| crystal | space group | system | measured | method | remark | result |
|---|---|---|---|---|---|---|
| ZnO | - | - | highest zone-centre phonon = 552 cm⁻¹ (the silent B1 mode, at 10 K, by inelastic neutron scattering, on a single crystal) | HSE06 | without LO-TO splitting | highest zone-center phonon frequency 549 cm⁻¹ |
| SrCa2NP | P4/mmm | - | - | mBEEF | - | formation energy -1.04 eV per atom |
| NaInCl4 | I-4 | - | - | MS2 | doubtful: it includes the strain energy of another functional's geometry | formation energy -1.42 eV per atom |
| CaLiScIn | F-43m | on the lattice of CaMgScIn | - | HSE06 | - | lowest optical phonon at the zone centre (negative if imaginary) 124.2 cm⁻¹ |
| AgAlGeSe3S | P1 | - | - | r²SCAN | - | mean electron effective mass 0.24 electron masses |
| Rb4PdPtSe4 | C2/m | - | - | r²SCAN | - | formation energy -1.06 eV per atom |
| SrPbCd2O2S2 | P3m1 | - | - | mBEEF | doubtful: it includes the strain energy of another functional's geometry | formation energy -1.39 eV per atom |
| Ba2CaGeTe4 | P2/m | on the lattice of Ba2CaSnTe4 | - | WC | - | theoretical smallest direct gap 1.622 eV |
| SrMg4AsP7 | P1 | - | - | PBEsol | doubtful | mean electronic relative permittivity 12.76; long-wavelength refractive index (mean over directions) 3.572 |
| AgGaSTe | Cc | - | - | PBEsol | without LO-TO splitting | highest zone-center phonon frequency 323 cm⁻¹ |
| LiBO2 | C2/c | - | - | HSE06+D3 | without LO-TO splitting | highest zone-center phonon frequency 1304 cm⁻¹ |
| Ga2Ge2O7 | C2/m | on the lattice of Sc2Ge2O7 | - | HSE06 | - | theoretical smallest direct gap 3.468 eV |
| ZrFe2Ga | Fm-3m | on the lattice of TiFe2Ga | - | PBEsol+DMFT | doubtful: a control may not isolate what it is meant to, or may not be quite as described | largest lasting moment of a d shell in the paramagnet 0.391 μB; largest instantaneous moment of a d shell 1.704 μB; mass enhancement of the quasiparticles 1.491 |
| LiGaGeSeS3 | P1 | - | - | r²SCAN | - | static dielectric constant 7.8 |
| WP2 | C2/m | - | - | r²SCAN | - | density of states within about 0.2 eV of the Fermi level 0.268 states/eV per atom; shear modulus (Hill average) 126.4 GPa; Young's modulus (Hill average) 313.2 GPa; Poisson's ratio (Hill average) 0.239; longitudinal speed of sound in a polycrystal 6.311 km/s; transverse speed of sound in a polycrystal 3.697 km/s |
| CdHgTl2Cl2 | P-4m2 | - | - | r²SCAN | - | volume 29.7 Å³ per atom |